Computed values

Re1 S3 Se1 Sn1 in P3m1 by vdW-DF -> average volume per atom 23.7 Å3/atom
Ni3 Pd1 Si4 in Pm, +0.75% biaxial strain in the (001) plane by PET-OMat-S (machine-learned potential) -> average volume per atom 13.0 Å3/atom
Cl2 N2 Pb2 Si1 in C2/m by GGA-PBE (remark: doubtful) -> average volume per atom 23.1 Å3/atom
orthorhombic iron(II) selenide in Cmme, -1.5% biaxial strain in the (001) plane by rVV10 -> average volume per atom 19.1 Å3/atom [observed: unstrained FeSe (P4/nmm): volume 19.66 Å³/atom (295 K, diffraction)]
Re2 Ta1 in I4/mmm by GGA-PBEsol -> average volume per atom 15.5 Å3/atom
Ag2 Cu1 Sn1 in Fm-3m by rev-vdW-DF2 -> average volume per atom 18.2 Å3/atom
ZrPtSi2 in Pmn21, +3% biaxial strain in the (001) plane by GGA-PBEsol -> average volume per atom 16.0 Å3/atom
C2 K2 Pt1 in P-3m1 by GGA-PBEsol -> average volume per atom 23.4 Å3/atom
ordered W0.5Mo0.5SiC2 in P3m1, P3m1 order with 20% unlike pairs by SevenNet-l3i5 (machine-learned potential) -> average volume per atom 11.7 Å3/atom
Ag1 Au1 Cl3 Cs1 in Ama2, +1.2% biaxial strain in the (001) plane by MACE-MPA-0 (machine-learned potential) -> average volume per atom 36.4 Å3/atom
lanthanum scandate in P3m1 by MACE-MPA-0 (machine-learned potential) -> average volume per atom 14.3 Å3/atom [observed: LaScO3 (Pnma): volume 13.31 Å³/atom (diffraction)]
Ge1 Pd1 Pt5 Si5 in Pm by r²SCAN -> average volume per atom 14.7 Å3/atom